{"compound": "MgGeO3", "space_group": "C2/m", "system": "(100) slab, d_slab = 18.5 Å", "method": "HSE06", "calculated lowest direct bandgap [eV]": 4.709, "expt.": "bulk MgGeO3 (Pbca): optical gap = 5.68 eV (polycrystal, 295 K, diffuse reflectance)"}
{"compound": "MgS", "system": "(001) slab, ≈10 Å thick, Mg → Cd substitution at the outermost Mg sites", "method": "PBE+D3(BJ)", "calculated lowest direct bandgap [eV]": 2.018}
{"compound": "ZnTe", "system": "(10-10) slab, ~7 Å thick", "method": "HSE06", "calculated lowest direct bandgap [eV]": 2.667}
{"compound": "ordered Sc0.5Ga0.5N", "space_group": "P3m1", "system": "(11-20) slab, d_slab = 10.1 Å", "method": "HSE06", "calculated lowest direct bandgap [eV]": 2.938}